Calculated properties

[PBE+D3(BJ)] wurtzite HgSe in P63mc (remark: doubtful): elastic constant C44 = 9.68 GPa, Poisson's ratio (Hill average) = 0.392, longitudinal speed of sound in a polycrystal = 2.842 km/s, transverse speed of sound in a polycrystal = 1.199 km/s, elastic Debye temperature = 130.1 K; vs experiment: HgSe (F-43m): Poisson's ratio = 0.361 (isotropic average of measured elastic constants), Debye temperature = 151 K
[r²SCAN] P2Se3, two-dimensional (2D) nanosheet, +2% uniaxial strain in its plane, at right angles to a shortest lattice vector, other dimensions held: calculated smallest direct gap = 2.300 eV
[PBEsol] RuIrCo in P3m1, -0.75% biaxial strain in the (0001) plane: strain normal to the (0001) plane = 0.348 %
[PET-MAD-S 1.6 (machine-learned potential)] ZnCd5Te6 in P31m, No. 157, -2% biaxial strain in the (0001) plane: energy relative to the unstrained cell = 6.266 meV/atom, mean in-plane stress, positive in tension = -1.489 GPa